Simulation summary

r2SCAN+rVV10 gives monoclinic NaV3O8 (P21/m) a κL along a at room temperature (BTE, r2SCAN) of 1.46 W m-1 K-1, a r2SCAN lattice thermal conductivity κL in the b direction at room temperature from the phonon Boltzmann equation of 6.24 W m-1 K-1, a r2SCAN BTE lattice thermal conductivity along c at room temperature of 1.86 W m-1 K-1, a thermal-conductivity-weighted median phonon mean free path at room temperature from r2SCAN BTE calculations of 6.9 nm, a directionally averaged lattice thermal conductivity κl at room temperature for a monoisotopic composition (Peierls–Boltzmann equation, r2SCAN) of 3.23 W m-1 K-1 and a four-phonon contribution to the total scattering rate of heat-carrying phonons at room temperature (BTE, r2SCAN) of 9.2 %.
phonons alone in r2SCAN, at 300 K gives monoclinic Ti6N5 (C2/m) an electron λ_mfp (300 K, r2SCAN, any SOC correction applied) of 4.4 nm and a phonon contribution to the electrical resistivity at room temperature of 38.01 uOhm cm.
r2SCAN gives tetragonal Mn3Ru (P4/mmm) an incompressibility of 134 GPa.
Boltzmann equation in r2SCAN+rVV10, with Ca's mass set to 87.6 predicts that tetragonal Sr2Ca2Sb2O (I4/mmm) (temperature: 300, mass of: Ca, mass: 87.6) has a wave-like tunneling fraction of the lattice thermal conductivity at room temperature from the Boltzmann transport equation in r2SCAN with the mass of one element altered of 3.59 %, a Γ_4ph/Γ_total of heat-carrying phonons at room temperature (r2SCAN, BTE, mass of one element changed) of 22.0 %, a mean free path above which phonons carry half of the heat at room temperature (Boltzmann transport equation, r²SCAN, altered mass for one element) of 18.9 nm, a κph,a (300 K, r2SCAN BTE, modified mass for one atomic species) of 5.12 W m-1 K-1, a κL along b at room temperature (r2SCAN, phonon BTE, modified mass for one element) of 5.12 W m-1 K-1 and a c-axis lattice thermal conductivity at room temperature from the Boltzmann transport equation in r2SCAN with the atomic mass of one element altered of 1.77 W m-1 K-1.
Boltzmann equation in r2SCAN+U gives orthorhombic VPO4 (Cmcm) (remark: without scattering by spins) a lattice thermal conductivity anisotropy κ_max/κ_min at room temperature (r2SCAN+U, BTE) of 1.41, a smallest principal value of the lattice thermal conductivity tensor at room temperature from the Boltzmann transport equation with r²SCAN+U of 18.22 W m-1 K-1 and an average κ_lat (r2SCAN+U, 300 K) of 21.2 W m-1 K-1.
r2SCAN predicts that orthorhombic Er6Ni2Sn (Immm) has a mass density of 9.38 g cm⁻³, an energy relative to competing phases of 32 meV atom⁻¹ and a D(EF) of 0.77 per eV per atom.
r2SCAN+rVV10 gives orthorhombic LaSe2 (Immm) a volume of 29 A^3/atom.
Boltzmann equation in r2SCAN gives Hf2N2Se (P-3m1) a fraction of the phonon thermal conductivity carried by interband tunneling at room temperature (r2SCAN BTE) of 0.49 %, a lattice thermal conductivity anisotropy κ_max/κ_min at room temperature (r2SCAN) of 2.44, a lowest directional κL at room temperature (r2SCAN) of 7.74 W m-1 K-1, an average frequency-normalised phonon broadening at room temperature at the r2SCAN level of 0.7 % and a Tr(κL)/3 at room temperature from DFT (r2SCAN) and the Boltzmann transport equation of 15.18 W m-1 K-1.
r2SCAN predicts that hexagonal TlSc4N3 (P63/mmc) has an E_form of -1.7 eV per atom.
r2SCAN predicts that ScCrC2 (Pmmn) has a shear modulus of 142 GPa and an elastic modulus (E) of 346 GPa.
Boltzmann equation in r2SCAN gives monoclinic BaFeTeO6 (C2) (remark: without scattering by spins) a κL,max/κL,min at room temperature (r2SCAN, BTE) of 1.60, a worst-direction phonon thermal conductivity kph at room temperature (Boltzmann transport, r2SCAN) of 3.96 W m-1 K-1 and an orientationally averaged κ_lat at room temperature from r2SCAN of 5.36 W m-1 K-1.
r2SCAN with the gap of HSE06, with independent particles predicts that Y6WO12 (R-3) has a k_film(193 nm) of 0.51 and a film n at 193 nm of 2.01.
r2SCAN+U gives monoclinic V2P3O10 (P21/m) a volume of 12 A^3/atom.
r2SCAN predicts that tetragonal Sc4Pd3Cu (P4/mmm) has an electron-phonon resistivity at 300 K of 16 uOhm cm.
HSE06 predicts that monoclinic Li4Ni3Mn5O16 (P2/m) has a max. atomic moment of 2.62 μB and a Js of 0.65 T.
r2SCAN gives orthorhombic Sc2Sn2O7 (Pmmn) a mass density of 5.78 g cm⁻³, an energy relative to competing phases of 141 meV atom⁻¹ and an atomization energy per atom of 5.76 eV per atom.
r2SCAN+rVV10 predicts that tetragonal Ba2ZrS4 (P42/ncm) has an incompressibility of 61 GPa.
r2SCAN predicts that rhombohedral Cd4ZnS5 (R3m) has an electronic contribution to the dielectric constant from r2SCAN of 5.51.
HSE06 predicts that monoclinic CuCdAlTe3 (Cm) has a volume of 30 A^3/atom.
r2SCAN gives ZnBeO2 (I-42d) a κL along a at room temperature (BTE, r2SCAN) of 28.16 W m-1 K-1, a r2SCAN lattice thermal conductivity κL in the b direction at room temperature from the phonon Boltzmann equation of 28.16 W m-1 K-1, a r2SCAN BTE lattice thermal conductivity along c at room temperature of 23.44 W m-1 K-1, a thermal-conductivity-weighted median phonon mean free path at room temperature from r2SCAN BTE calculations of 154.5 nm, a directionally averaged lattice thermal conductivity κl at room temperature for a monoisotopic composition (Peierls–Boltzmann equation, r2SCAN) of 28.13 W m-1 K-1 and a four-phonon contribution to the total scattering rate of heat-carrying phonons at room temperature (BTE, r2SCAN) of 4.4 %.
r2SCAN gives tetragonal Li4ThPt2 (P42/mnm) a magnetic moment per atom of 0.0 μB/atom.
HSE06+D3 predicts that hexagonal BiTeCl (P63mc) has a calculated Eg^dir of 1.71 eV, a calculated electronic band gap Eg with SOC included of 0.66 eV, a mass density of 6.61 g cm⁻³ and an energy relative to competing phases of 1 meV atom⁻¹. When BiTeCl (P63mc) is measured, the band gap is 0.77 eV (an absorption edge that doping may raise slightly, at 5 K, by infrared transmission, on thin flakes).
strained cells' levels (r2SCAN, without spin-orbit coupling) gives rhombohedral Sc2GeTe4 (R-3m) (temperature: 600, bands: hse06, carriers: holes, doping: 19) a hole deformation potential of 2.4 eV.
r2SCAN gives rhombohedral Mn2Co4GaGe (R-3m) a volume of 11 A^3/atom.
r2SCAN gives hexagonal ThMnCo4 (P-6m2) a mass density of 9.82 g cm⁻³, an energy relative to competing phases of 45 meV atom⁻¹ and an atomization energy per atom of 4.75 eV per atom.
r2SCAN gives cubic Y4AgIn3 (Im-3m) a ρ(300 K) for 8 nm × 8 nm wire from r2SCAN of 69.0 uOhm cm.
HSE06 predicts that tetradymite-type Sb2Te2Se (R-3m) has a calculated Eg^dir of 0.35 eV. Experimentally, it has a band gap of 0.34 eV (296 K, optical transmission).
Eliashberg theory (on r2SCAN's linear response, with PBEsol's spin-orbit correction) predicts that ScTaRu2 (Fm-3m) has a Sommerfeld coefficient γ (r2SCAN, SOC-corrected where applicable) of 0.90 mJ/(mol K²), an anisotropic Eliashberg Tc (r2SCAN, with any spin-orbit correction) of 0.0 K, a r2SCAN e-ph coupling parameter λ (incl. SOC correction, if any) of 0.06, a r2SCAN-based isotropic Migdal–Eliashberg critical temperature corrected for spin-orbit interaction where applicable of 0.0 K, a λ⟨ω²⟩ of 30.8 meV² and a r2SCAN logarithmically averaged phonon energy ħω_log, with the spin-orbit coupling correction if any of 21.1 meV.
r2SCAN+rVV10 predicts that Ag2HgSnTeSe3 (Cm) has a volume of 29 A^3/atom.
HSE06 predicts that rhombohedral Mg4ZnS5 (R3m) has a largest principal value of the lattice thermal conductivity tensor at room temperature (HSE06, phonon BTE) of 20.11 W m-1 K-1.
Ziman's formula (on r2SCAN's electron-phonon coupling, with PBEsol's spin-orbit correction) predicts that hexagonal Hf2SnP (P63/mmc) has a (1/ρ)(dρ/dT) of the phonon-limited resistivity at room temperature in r2SCAN with any SOC correction of 0.349 % per K.
r2SCAN gives hexagonal ScPtSn (P-62c) a volume of 19 A^3/atom. When it is measured, the volume is 19.13 Å³/atom (diffraction).